{"formula": "bütschliite K2Ca(CO3)2", "xc": "r²SCANh", "unit cell dimension a [Å]": 5.369, "lattice parameter c [Å]": 18.021, "expt.": "a = 5.382, c = 18.156 Å (bütschliite)"}
{"formula": "CsCl-type HfRh", "xc": "rVV10", "E_f [eV/atom]": -0.83, "expt.": "formation enthalpy -191.6 kJ/mol (experimental value quoted from Topor and Kleppa)"}
{"formula": "Heusler Pd2MnSn", "xc": "r²SCAN", "unit cell dimension a [Å]": 6.403, "expt.": "a = 6.383 Å (polycrystal, X-ray diffraction)"}
{"formula": "CdSb", "sg": "Pbca", "xc": "r²SCAN", "V/N [Å³/atom]": 29.4, "expt.": "volume 28.46 Å³/atom (diffraction)"}
{"formula": "Mg3Al2Si3O12", "sg": "Ia-3d", "xc": "r²SCAN", "E_f [eV/atom]": -3.12, "expt.": "formation enthalpy -6286.5 kJ/mol (pyrope, 298 K)"}
{"formula": "K2CuIn3Se6", "sg": "C2/c", "xc": "SCAN", "computed smallest valence-to-conduction band separation at the same k-point [eV]": 1.03}
{"formula": "Sb2O5", "sg": "C2/c", "xc": "optB86b-vdW", "V/N [Å³/atom]": 11.8, "expt.": "volume 11.37 Å³/atom (diffraction)"}
{"formula": "reedmergnerite (NaSi3BO8)", "case": "at the r²SCAN equilibrium geometry", "xc": "RPA", "remark": "Reuss's bound; on PBEsol's orbitals, and not r²SCAN's; only a stand-in for this quantity", "bulk modulus B [GPa]": 66, "expt.": "bulk modulus 69 GPa (reedmergnerite, single crystal, high-pressure X-ray diffraction)"}
{"formula": "tetragonal U3Si", "xc": "revPBE", "spin moment per U atom [μ_B]": 0.00}
{"formula": "beta-FeSO4", "xc": "rev-vdW-DF2", "remark": "in its own antiferromagnetic order", "magnetic moment [μB/atom]": 0.00}
{"formula": "TlTiO(PO4)", "sg": "Pna21", "xc": "HSE06", "remark": "of the electrons alone, at long wavelengths", "real part of the refractive index": 1.96, "refractive index anisotropy (Δn)": 0.0563}
{"formula": "BaGa2Ge2O8", "sg": "P21/c", "xc": "r²SCANh", "ε_s": 7.0, "expt.": "static permittivity 7 (P21/a, ceramic, at ~13 GHz, 98% dense)"}
{"formula": "Ba", "sg": "Im-3m", "xc": "SCAN", "elastic stiffness constant C33 [GPa]": 12.0, "elastic stiffness constant C44 [GPa]": 9.1, "elastic stiffness constant C66 [GPa]": 9.1, "expt.": "C44 9.5 GPa (300 K, inelastic neutron scattering)"}
{"formula": "colquiriite-type LiSrAlF6", "xc": "revPBE", "E_f [eV/atom]": -3.46}
{"formula": "Heusler Ru2MnGa", "xc": "SCAN", "unit cell dimension a [Å]": 5.928, "expt.": "a = 5.992 Å (L21, 298 K)"}
{"formula": "Sr2YbNbO6", "sg": "P21/c", "xc": "GGA-PBEsol", "magnetic moment [μB/atom]": 0.10}
{"formula": "Sn4As3", "sg": "R-3m", "xc": "vdW-DF2", "remark": "without LO-TO splitting", "highest optical phonon frequency at Γ [1/cm]": 154, "expt.": "Sn4As3 (R3m): highest zone-centre phonon 178 cm⁻¹ (single crystal, polarized Raman)"}
{"formula": "galaxite (MnAl2O4)", "xc": "GGA-PBE", "E_f [eV/atom]": -2.54, "expt.": "formation enthalpy -2100.4 kJ/mol (cubic, 298 K)"}
{"formula": "TlBiTe2", "sg": "R-3m", "xc": "HSE06", "computed smallest valence-to-conduction band separation at the same k-point [eV]": 0.79}
{"formula": "BaY2ZnO5", "sg": "Pnma", "xc": "r²SCANh", "computed smallest valence-to-conduction band separation at the same k-point [eV]": 4.53}
{"formula": "zinc-blende AlAs", "sg": "F-43m", "xc": "revTPSS", "modulus of elasticity in shear (isotropic) [GPa]": 41.3, "isotropic Young's modulus [GPa]": 104, "isotropic Poisson ratio ν": 0.257, "elastic stiffness constant C11 [GPa]": 108, "elastic stiffness constant C12 [GPa]": 52.6, "elastic stiffness constant C13 [GPa]": 52.6, "expt.": "shear modulus 44 GPa, Young's modulus 116 GPa, Poisson's ratio 0.3 (zincblende), C11 120 GPa, C12 57 GPa (zincblende, 298 K)"}
{"formula": "WOCl4", "sg": "I4", "xc": "B3LYP", "remark": "it relaxed far from the starting structure; the highest polar mode's", "zone-center transverse-optic mode frequency ω_TO [1/cm]": 890}
{"formula": "ZnCo2O4", "sg": "Fd-3m", "xc": "GGA-PBE", "remark": "the highest polar mode's", "zone-center transverse-optic mode frequency ω_TO [1/cm]": 611}
{"formula": "Na3Li(SO4)2·6H2O", "sg": "R3c", "xc": "vdW-DF-cx", "E_f [eV/atom]": -1.41}
{"formula": "cubic KNbO3", "xc": "LAK", "modulus of elasticity in shear (isotropic) [GPa]": 122, "isotropic Young's modulus [GPa]": 302, "isotropic Poisson ratio ν": 0.236, "elastic stiffness constant C11 [GPa]": 408, "elastic stiffness constant C12 [GPa]": 81.7, "elastic stiffness constant C13 [GPa]": 81.7, "expt.": "C11 255 GPa (cubic, high-temperature cubic phase), C12 80 GPa (cubic perovskite)"}
{"formula": "Cr5B3", "sg": "I4/mcm", "xc": "r²SCAN+D4", "spin moment per Cr atom [μ_B]": 0.00}
{"formula": "perovskite NaMnF3", "xc": "AM05", "remark": "in its own antiferromagnetic order", "magnetic moment [μB/atom]": 0.00}
{"formula": "chalcopyrite CuAlSe2", "sg": "I-42d", "xc": "GGA-PBE", "unit cell dimension a [Å]": 5.646, "lattice parameter c [Å]": 11.156, "expt.": "a = 5.617, c = 10.92 Å (chalcopyrite, 298 K)"}
{"formula": "Cs2HgSe2", "sg": "Pbam", "case": "r2SCAN+rVV10 optimized structure", "xc": "HSE06", "computed energy gap [eV]": 2.85, "expt.": "optical gap 2.9 eV (powder, diffuse reflectance onset)"}
{"formula": "Nb3Se5Cl7", "sg": "P21/m", "xc": "r²SCAN+rVV10", "cohesive energy per atom [eV/atom]": 4.11}
{"formula": "RbClO3", "sg": "R3m", "xc": "LDA", "unit cell dimension a [Å]": 5.877, "lattice parameter c [Å]": 7.770, "expt.": "a = 6.089, c = 8.174 Å"}
{"formula": "rock-salt CeN", "xc": "optB88-vdW", "computed energy gap [eV]": 0.00, "expt.": "band gap 0 eV (a metal, no gap)"}